First-principles data

compound, space group, case, functional, remark, result, observed
chalcopyrite zinc silicon arsenide, "I-42d, #122", "Nb_Zn, 1-in-10 replacement", r2SCAN meta-GGA, -, net spin magnetisation per cell 1 μB; largest on-site spin moment 0.631 μB, -
hexagonal Hf2Cr3Si, "P63/mmc, #194", -, MS0, -, density of states N(E) averaged over approximately EF ± 0.4 eV 0.844 states/eV per atom, -
orthorhombic CaCu2As2, "Cmme, #67", "Ag_Cu (5-fold site), 1-in-12 replacement", DFT-LDA, doubtful: it includes the strain energy of another functional's geometry, ΔE_sub 0.55 eV, -
Ti2ZnAl3, P63/mmc, "(10-10) surface, 4.4 Å film", BEEF-vdW, -, calculated electronic band gap 0.00 eV, -
tetragonal SrPd4Bi2, "I4/mcm, #140", "Au_Pd, x_Au = 12.5%", GGA-PBEsol, -, density of states N(E) averaged over approximately EF ± 0.4 eV 0.479 states/eV per atom, -
trigonal Ag5Pb2O6, "P-31m, #162", "Vac_Ag (q = 0) (3-fold site), vs. pure elements, 26 atoms/cell", DFT-LDA, doubtful: it includes the strain energy of another functional's geometry, formation energy E_f 0.68 eV, -
trirutile WV2O6, -, -, HSE06 hybrid DFT, -, largest on-site spin moment 1.627 μB, "ordered moment 0.9 μB (for V, neutron powder diffraction)"
orthorhombic HfTa2Zr3GaBi2, "Amm2, #38", -, AM05, -, density of states N(E) averaged over approximately EF ± 0.4 eV 0.688 states/eV per atom, -
monoclinic K3TaNb2O9, "Pm, #6", -, HSE06 hybrid DFT, -, calculated maximum bandgap in the neighbourhood of the Fermi energy 3.498 eV; calculated HOMO-LUMO energy gap ΔEHL 3.498 eV, -
trigonal TaW2SnS8, "P3m1, #156", -, r2SCAN+SOC, -, density of states N(E) averaged over approximately EF ± 0.4 eV 0.199 states/eV per atom, -
trigonal FrAg3S2, "P-3m1, #164", "Vac_S (q = 0), 36-atom supercell", r2SCAN meta-GGA, -, mean outward displacement of first-shell atoms from the defect site 0.009 Å; maximum host-atom displacement Δr_max 0.252 Å, -
(100) tetragonal MgZn4Se5 surface, "I-4, #82", d_slab = 4.5 Å, BEEF-vdW, -, electron affinity (EA) 4.01 eV, -
rhombohedral Ba2AgCu, "R3m, #160", "Vac_Cu (q = 0), 28-atom supercell", r2SCAN meta-GGA, -, mean outward displacement of first-shell atoms from the defect site 0.090 Å; maximum host-atom displacement Δr_max 0.090 Å, -
rhombohedral Ag3TaSSe3, "R3m, #160", "Ag_i (q = 0), vs. pure elements, 32 atoms/cell", GAM, doubtful: it includes the strain energy of another functional's geometry, formation energy E_f 1.76 eV, -
(100) monoclinic Ti4Nb2CN5 surface, "C2/m, #12", d_slab = 9.1 Å, HSEsol, -, calculated electronic band gap 0.00 eV, -
Ru2CuAl3, -, "(010) film, about 12 Å thick ({110} on the underlying cubic axes)", DFT-LDA, -, E_vac − EF 5.02 eV, -
A15 V3Pt, -, "Mo_V, 1-in-24 replacement", HSE06 hybrid DFT, -, ΔE_sub 0.68 eV, -
Cu2SiS3, Imm2, "(100) surface, 10.9 Å film", MS0, -, calculated electronic band gap 0.99 eV, bulk Cu2SiS3 (phase not stated): band gap 2.56 eV
tetragonal In7P2As2Sb3, "I-4m2, #119", "S_Sb (site 1 of 2), 1-in-6 replacement", HSE06 hybrid DFT, -, calculated HOMO-LUMO energy gap ΔEHL 0.000 eV, -
rhombohedral Y2Rh3Cu, "R-3m, #166", "Au_Cu, 1-in-4 replacement", HISS, -, density of states N(E) averaged over approximately EF ± 0.4 eV 0.549 states/eV per atom, -
(100) tetragonal CaCu2Al2 surface, "I4/mmm, #139", d_slab = 8.3 Å, DFT-LDA, doubtful: it includes the strain energy of another functional's geometry, surface energy γ 1.38 J m⁻², -
anatase (titanium dioxide), -, "Y_Ti, 1-in-18 replacement", HSE06 hybrid DFT, -, calculated maximum bandgap in the neighbourhood of the Fermi energy 2.757 eV; calculated HOMO-LUMO energy gap ΔEHL 0.662 eV; net spin magnetisation per cell 1 μB; largest on-site spin moment 0.233 μB, "undoped TiO2 (anatase, I41/amd): band gap 3.2 eV (bulk value)"
(100) tetragonal SrAu2ZnGa surface, "I-4m2, #119", d_slab = 6.4 Å, HSE06 hybrid DFT, doubtful: it includes the strain energy of another functional's geometry, surface energy γ 0.81 J m⁻², -
silver chloride, -, "thin (001)-oriented layer, ~8 Å thick", DFT-LDA, -, calculated electronic band gap 0.84 eV, -
HfTa2TiSe8, Cm, -, HSE06+D3(BJ), -, calculated electronic band gap 0.00 eV, -
(100) orthorhombic Zn2GaNO2 surface, "Cmc21, #36", d_slab = 9.6 Å, vdW-DF3-opt1, -, electron affinity (EA) 4.40 eV, -
orthorhombic LaIrZn, "Pnma, #62", -, GGA-PBEsol, -, cell volume per atom 20.0 Å³ per atom, -
monoclinic Co2TeO3Cl2, "P21/m, #11", "free-standing 2D crystal, thickness of 2 layers", r2SCAN+rVV10, -, ionisation energy 6.76 eV, -
Heusler NbCo2Al, -, "Sc_Nb, 1-in-8 replacement", r2SCAN+rVV10, doubtful: it includes the strain energy of another functional's geometry, ΔE_sub -0.04 eV, -
monoclinic Ba2GeAs2, "P21/c, #14", "Si_As (site 2 of 2), 1-in-16 replacement", r2SCAN meta-GGA, -, net spin magnetisation per cell 1 μB; largest on-site spin moment 0.151 μB, -
chalcopyrite zinc tin arsenide, -, "In_Zn, 1-in-8 replacement", HSE06 hybrid DFT, -, calculated maximum bandgap in the neighbourhood of the Fermi energy 0.474 eV; calculated HOMO-LUMO energy gap ΔEHL 0.000 eV, "undoped ZnSnAs2 (I-42d): band gap 0.7 eV (polycrystal, thermal gap from Arrhenius slope of high-temperature conductivity)"
(001) orthorhombic Sc6Ag5Sn surface, "Immm, #71", d_slab = 21.7 Å, MACE-MPA-0 (machine-learned potential), -, surface energy γ 1.10 J m⁻², -